First-principles data

Crystal; Symmetry; Case; Method; Remark; Result; experiment
orthorhombic Pd7Se4; P21212; -; r²SCAN; -; magnetization M 0.00 Bohr magnetons per atom; -
tetragonal Ni2VW; I-4m2; -; r²SCAN; -; "mass per unit volume 11.56 g/cc; E_hull (compound itself excluded from the hull) 226 meV atom⁻¹; cohesion energy 5.44 eV per atom; density of states at the Fermi level 0.51 per eV per atom"; -
orthorhombic diiron nitride; -; double counting: following, bands: pbesol, kelvin: 600; PBEsol+DMFT at 600 K, paramagnetic; -; "Eg (DMFT, paramagnetic) 0.0 eV; effective mass enhancement from dynamical mean-field theory 2.30; DMFT Sommerfeld coefficient Cel/T per formula unit 28.8 mJ/(mol K²); DMFT long-time local moment along one axis in the paramagnetic state, maximum over sites 0.94 μ_B; maximum instantaneous local moment along a single axis (DMFT) 2.04 μ_B"; -
tetragonal InMo2Ti; P4/nmm; -; r²SCAN; -; magnetization M 0.00 Bohr magnetons per atom; -
trigonal Ag3Bi3NiSc; P3m1; -; r2SCAN+rVV10; -; V/N 22.7 Å³/atom; -
trigonal Ba2La3Nb2O15Ti2; P-3c1; -; r²SCAN; the magnetic order is undecided; magnetization M 0.04 Bohr magnetons per atom; -
orthorhombic manganese sulfide; Ibam; -; r²SCAN; -; magnetization M 0.00 Bohr magnetons per atom; -
TiO2; Pn-3m; (111) surface; r²SCAN; -; surface formation energy 0.30 J/m²; TiO2 (rutile, P42/mnm): mean surface energy 2.2 J/m² (anhydrous surface)
rhombohedral Nb5O23Tc3; R3; -; r²SCAN; -; V/N 15.0 Å³/atom; -
Zn2MoO5; Immm; -; r²SCAN; -; calculated bandgap 1.50 eV; -
MnZn3; P63/mmc; -; r²SCAN; -; magnetization M 0.91 Bohr magnetons per atom; -
tetragonal Nb3Se2; I4/mmm; -; r2SCAN+rVV10; -; V/N 19.6 Å³/atom; -
monoclinic CdCu2GeSe3Te; Cm; -; HSE06 with spin-orbit coupling; -; calculated bandgap 0.67 eV; -
SrCaVWO6; P-1; (001) surface; r²SCAN; -; surface formation energy 1.48 J/m²; -
monoclinic B5CSi; C2/m; (1 0 -1) surface plane; r²SCAN; -; surface formation energy 2.75 J/m²; -
TlCoO2; Cmc21; -; r²SCAN; -; magnetization M 0.00 Bohr magnetons per atom; -
orthorhombic Al4Ge5Pt; Cmcm; -; r²SCAN; -; calculated bandgap 0.00 eV; -
trigonal Co2Ge2Mn; P-3m1; -; r²SCAN; -; V/N 13.4 Å³/atom; -
BaY3Si2; Pbcm; -; r²SCAN; the magnetic order is undecided; magnetization M 0.00 Bohr magnetons per atom; -
triclinic Au2SiTe5W; P-1; -; r2SCAN+rVV10; -; "mass per unit volume 8.14 g/cc; E_hull (compound itself excluded from the hull) 99 meV atom⁻¹; cohesion energy 3.73 eV per atom; density of states at the Fermi level 0.35 per eV per atom"; -
monoclinic Cr2N2Ti; C2/m; -; r²SCAN; -; "elastic shear modulus 130 GPa; modulus of elasticity 316 GPa"; -
orthorhombic CMn3Zn3; Pbcm; -; GGA-PBEsol; -; V/N 11.1 Å³/atom; -
trigonal Ca2PY; P3m1; -; r²SCAN; -; V/N 33.8 Å³/atom; -
FeHfZrS5; C2/m; -; HSE06+D3; -; formation enthalpy -1.51 eV per atom; -
Mn13Pd7As; Imm2; -; r²SCAN; the magnetic order is undecided; magnetization M 0.19 Bohr magnetons per atom; -
trigonal Ga3InSe6; P-3m1; -; r2SCAN+rVV10; -; formation enthalpy -0.53 eV per atom; -
triclinic Cu2IrRe2RhS8; P-1; (0 1 1) surface plane; r²SCAN; -; surface formation energy 0.53 J/m²; -
orthorhombic copper oxysulfate; Fddd; -; r2SCAN+U; -; formation enthalpy -1.16 eV per atom; Cu2O(SO4) (C2/m): formation enthalpy -917 kJ/mol (powder, 298.15 K, HCl solution calorimetry)
Fe6NiPt; Fm-3m; -; r²SCAN; -; formation enthalpy -0.05 eV per atom; -
tetragonal AsFeLa2N3Ti; P4/nmm; -; r²SCAN; -; magnetization M 0.00 Bohr magnetons per atom; -
YZr2Te3; P-6m2; -; r2SCAN+rVV10; -; magnetization M 0.00 Bohr magnetons per atom; -
rhombohedral Ca3Co2O5; R-3m; -; r2SCAN+U; -; formation enthalpy -2.42 eV per atom; -